Computed values

Compound & Space group & System & Method & Remark & Result & lab value \\
\hline
TaWMo(100) surface & Fmm2 & t_film = 7.9 Å & DFT-LDA & doubtful: it includes the strain energy of another functional's geometry & surface energy γ 3.91 J/m^2 & - \\
Ca₂PI(112̄0) surface & R3̄m & t_film = 8.6 Å & AM05 & - & conduction band minimum below the vacuum level 1.69 eV & - \\
MoSSe & P6₃mc & 2D sheet, 5 ML & DFT (PBEsol) & doubtful: the k-points may have missed a band edge, or a crossing of bands & conduction band minimum below the vacuum level 3.63 eV & - \\
wurtzite AlP(101̄0) surface & - & t_film = 13.5 Å & AM05 & doubtful: it includes the strain energy of another functional's geometry & surface energy γ 0.79 J/m^2 & - \\
GaB2N2As & Cm & (010) surface, 6.0 Å film & DFT-LDA & doubtful: the cells may differ in a second way, such as a distortion that only some of them made, so their differences needn't come from the stated change & nearest-neighbor distance averaged over all atoms 1.606 Å; separation of the film's two opposite outermost atomic planes 7.234 Å; minimum interatomic distance 1.404 Å & - \\
In₅GaAs₄N₂ & P1 & - & DFT (PBE) & - & theoretical density 5.782 g cm⁻³; nearest-neighbor distance averaged over all atoms 2.286 Å; a 6.934 Å; b lattice parameter 6.966 Å; length of lattice vector c 6.995 Å; average distance d_avg from As to the 4 nearest atoms 2.631 Å & - \\
MgSiO₃(100) surface & C2/m & t_film = 5.2 Å & DFT (PBEsol) & - & calculated band gap 2.96 eV & bulk MgSiO3 (enstatite, Pbca): band gap = 8.8 eV (300 K, normal-incidence specular reflectance) \\
Ga2NAs & R3m & neutral Cu interstitial, 28-atom cell & r2SCAN meta-GGA & - & average DOS within approximately ±0.4 eV of the Fermi level 0.136 states/eV per atom & - \\
WSSe & P3̄m1 & 2D sheet, 3 ML & RPBE & - & calculated band gap 0.93 eV & WSSe (P3m1): optical gap = 1.9 eV (film, 1 layer, 0 K, photoluminescence) \\
PtNiCu₂(010) surface & C2/m & t_film = 7.9 Å & optB88-vdW & doubtful: it includes the strain energy of another functional's geometry & surface energy γ 2.31 J/m^2 & - \\
Ta₃Ti(110) surface & Fm3̄m & t_film = 7.0 Å & DFT (PBE) & - & vacuum work function 4.73 eV & - \\
ZrNiSi2 & Pmn21 & (100) surface, 7.7 Å film & DFT (PBE) & - & surface energy γ 1.34 J/m^2 & - \\